First-principles data

TiGaAs [P4/nmm] was studied in GGA-PBEsol, where its resistivity times mean free path, ρλ (along c) equals 10.79 10⁻¹⁶ Ω m².

BaZn2AlGe [Imm2] was studied in r2SCAN meta-GGA, where its electron-phonon coupling constant λ equals 0.419 and its electrons' mean free path at 300 K equals 8.691 nm.

Within HSE06 hybrid DFT, Ga7Sb5As2 [R3m] (at p = 2 GPa) is found to have a volume of 26.3 Å³ per atom.

YTiN2 [R-3m] was studied in optB88-vdW, where its density of states within about 0.2 eV of the Fermi level equals 0.344 states/eV per atom and its mean Fermi velocity equals 5.512 10⁵ m/s.

Within r2SCAN meta-GGA, SrZnCdF6 [P312] (biaxially strained by -1% in the (0001) plane) (remark: without LO-TO splitting) is found to have a highest zone-center phonon frequency of 435 cm⁻¹.

Within r²SCAN+D3(BJ), Zr3S3SeTe2 [Cm] (biaxially strained by +1.5% in the (001) plane) is found to have a longest distance from Zr to its first shell of neighbours of 2.961 Å and a strain normal to the (001) plane of -0.795 %.

Mg2GaSn [I4/mmm] was studied in WC, where its density of states within about 0.2 eV of the Fermi level equals 0.438 states/eV per atom and its mean Fermi velocity equals 11.59 10⁵ m/s.

Within HSE06 hybrid DFT, LuWN3 [Pm] (remark: doubtful: it includes the strain energy of another functional's geometry) is found to have a formation energy of -0.96 eV per atom.

Within HSE06 hybrid DFT, monoclinic digallium trisulfide [Cc] (-1.5% [010] uniaxial strain) (remark: doubtful: two programs disagree under PBEsol) is found to have a mean distance to the nearest neighbour of 2.248 Å, a shortest distance from Ga to its first shell of neighbours of 2.201 Å and a longest distance from Ga to its first shell of neighbours of 2.334 Å.

antiperovskite Sr3SnO [Pm-3m] (+2.4% (001) biaxial strain, out-of-plane dimension fixed) was studied in MACE-MPA-0 (machine-learned potential), where its lowest optical phonon at the zone centre (negative if imaginary) equals 65.05 cm⁻¹.

Within r2SCAN meta-GGA, MoCu3 [Pm-3m] (remark: not the ground state) is found to have a density of states within about 0.2 eV of the Fermi level of 1.179 states/eV per atom, a mean Fermi velocity of 1.971 10⁵ m/s, a spin polarisation near the Fermi level of -71.94 % and a largest spin moment on one atom of 1.413 μB.

Within GGA-PBEsol, GaAsO4 (gallium(III) arsenate) [C222_1] is found to have a volume of 15.0 Å³ per atom. Experiment gives GaAsO4 (P3121) a volume of 13.61 Å³/atom (173 K, diffraction).

Within AM05, Pb3Zr2TiO9 [P3m1] (remark: doubtful: it includes the strain energy of another functional's geometry) is found to have a formation energy of -2.45 eV per atom.

Within GGA-PBEsol, FrRb2Ag3Sb2 [R-3m] is found to have an elastic Debye temperature of 135.1 K.

Within PET-MAD-S 1.6+D3(BJ) (machine-learned potential), In3Ga2Al2P7 [I-4m2] is found to have a formation energy of -0.49 eV per atom.

Within WC, CdZnTe2 [P-4m2] (remark: doubtful: it includes the strain energy of another functional's geometry) is found to have a formation energy of -0.37 eV per atom.

Within PET-OMAD-S (machine-learned potential), InGa4Sb3As2 [R3m] (remark: without LO-TO splitting) is found to have a highest zone-center phonon frequency of 240 cm⁻¹.

Within DFT-LDA, CsYCdCl6 [P312] is found to have a theoretical band gap of 3.92 eV.

Ti2CrN [R-3m] was studied in GGA-PBEsol, where its lowest optical phonon at the zone centre (negative if imaginary) equals 89.08 cm⁻¹.

Within mBEEF, NbPdSi [P6_3/mmc] is found to have a theoretical band gap of 0.00 eV.

TaWRu6 [P4/mmm] was studied in HISS+SOC, where its volume equals 14.0 Å³ per atom.

Fe4SiGe3 [Im-3m] was studied in PET-OMat-S (machine-learned potential), where its transverse speed of sound in a polycrystal equals 2.984 km/s and its elastic Debye temperature equals 439.9 K.

Within HISS, Z-phase TaCrN [P4/nmm] (biaxially strained by +0.5% in the (100) plane) is found to have a volume of 10.9 Å³ per atom.

NbPdAl [P6_3/mmc] (in the NbPdGa lattice) was studied in rSCAN, where its density of states within about 0.2 eV of the Fermi level equals 0.637 states/eV per atom.

Sc2Se3 (scandium sesquiselenide) [P-3m1] was studied in r²SCANh, where its theoretical smallest direct gap equals 2.783 eV. In experiments on Sc2Se3 (Fddd), the band gap is 2.13 eV.

Within r2SCAN meta-GGA, MnNi2 [C2/m] (remark: not the ground state) is found to have a volume of 11.6 Å³ per atom.

Within r2SCAN meta-GGA, Ru5Cu3 [Amm2] is found to have a volume of 12.9 Å³ per atom.

ZnCuP2O7 [P1] was studied in GGA-PBEsol, where its theoretical band gap equals 0.33 eV.

Within GGA-PBEsol, Hg4Zn2SeTe5 [Cm] is found to have a shear modulus (Hill average) of 16.27 GPa, a Young's modulus (Hill average) of 43.58 GPa, a Poisson's ratio (Hill average) of 0.339, a longitudinal speed of sound in a polycrystal of 3.022 km/s, a transverse speed of sound in a polycrystal of 1.491 km/s and an elastic Debye temperature of 158.3 K.

CsNaMg2P2 [P4mm] was studied in PET-MAD-S 1.6+D3(BJ) (machine-learned potential), where its elastic constant C44 equals 8.88 GPa, its Poisson's ratio (Hill average) equals 0.242, its longitudinal speed of sound in a polycrystal equals 4.146 km/s, its transverse speed of sound in a polycrystal equals 2.420 km/s and its elastic Debye temperature equals 269.0 K.

NaTl2InBr4 [P2/m] was studied in GGA-PBEsol (remark: doubtful), where its mean electron effective mass equals 0.28 electron masses.

Within LDA+SOC, Hf4RhAu [P4/mmm] is found to have a density of states within about 0.2 eV of the Fermi level of 0.560 states/eV per atom.